Computed values

r2SCAN with spin–orbit coupling gives orthorhombic Ga2BaO4 [Cmc21, orthorhombic] a r2SCAN gap with the coupling of 3.84 eV.

r2SCAN with spin–orbit coupling predicts that tetragonal Bi4Pd4Hf3 [I-42m, tetragonal] has a r2SCAN gap with the coupling of 0.28 eV.

r2SCAN with spin–orbit coupling gives triclinic C18H54B2P2Si4 [P-1, triclinic] a r2SCAN gap with the coupling of 5.87 eV.

r2SCAN with spin–orbit coupling gives cubic LuB3H12 [Fm-3c, cubic] a r2SCAN gap with the coupling of 5.06 eV.

r2SCAN with spin–orbit coupling gives orthorhombic VAg3Se4 [Pmn21, orthorhombic] a r2SCAN gap with the coupling of 0.52 eV.

r2SCAN with spin–orbit coupling predicts that CdZnTe2 [Cm] has a r2SCAN gap with the coupling of 1.19 eV.

r2SCAN with spin–orbit coupling predicts that KPaSb2 [R-3m] has a r2SCAN gap with the coupling of 0.86 eV.

r2SCAN with spin–orbit coupling gives monoclinic GaYCl4 [C2/c, monoclinic] a r2SCAN gap with the coupling of 3.76 eV.

r2SCAN with spin–orbit coupling gives triclinic C14H14ClN [P-1, triclinic] a r2SCAN gap with the coupling of 3.13 eV.

r2SCAN with spin–orbit coupling gives C6H4CaN2O5 [P21/c] a r2SCAN gap with the coupling of 2.94 eV.

r2SCAN with spin–orbit coupling gives C19H14NP [P-1] a r2SCAN gap with the coupling of 2.93 eV.

r2SCAN with spin–orbit coupling predicts that orthorhombic C6H6N4Ni [Pbcn, orthorhombic] has a r2SCAN gap with the coupling of 2.12 eV.

r2SCAN with spin–orbit coupling gives orthorhombic RhMgCsF6 [Imma, orthorhombic] a r2SCAN gap with the coupling of 1.74 eV.

r2SCAN with spin–orbit coupling gives tetragonal Sr2IBrF2 [P4mm, tetragonal] a r2SCAN gap with the coupling of 4.88 eV.

r2SCAN with spin–orbit coupling predicts that hexagonal Hg4OF6 [P63mc, hexagonal] has a r2SCAN gap with the coupling of 0.51 eV.

r2SCAN with spin–orbit coupling predicts that CsGaGeO4 [P63] has a r2SCAN gap with the coupling of 4.00 eV.

r2SCAN with spin–orbit coupling gives C12H13ClN2OS [P-1] a r2SCAN gap with the coupling of 3.33 eV.

r2SCAN with spin–orbit coupling predicts that Tl2PbBeCl6 [R3] has a r2SCAN gap with the coupling of 3.89 eV.

r2SCAN with spin–orbit coupling predicts that monoclinic CaSO3 [P21/c, monoclinic] has a r2SCAN gap with the coupling of 5.34 eV.

r2SCAN with spin–orbit coupling gives rhombohedral Sb2Te2Se [R3m, rhombohedral] a r2SCAN gap with the coupling of 0.16 eV. Measurements on Sb2Te2Se (R-3m) find a band gap of 0.34 eV (296 K, optical transmission).

r2SCAN with spin–orbit coupling gives rhombohedral Ga2Zn3Se6 [R3, rhombohedral] a r2SCAN gap with the coupling of 1.64 eV.

r2SCAN with spin–orbit coupling predicts that orthorhombic AuNaO2 [Cmcm, orthorhombic] has a r2SCAN gap with the coupling of 1.52 eV.

r2SCAN with spin–orbit coupling predicts that orthorhombic Li2H2Te [Immm, orthorhombic] has a r2SCAN gap with the coupling of 3.33 eV.

r2SCAN with spin–orbit coupling gives triclinic C26H28N4O10 [P-1, triclinic] a r2SCAN gap with the coupling of 1.99 eV.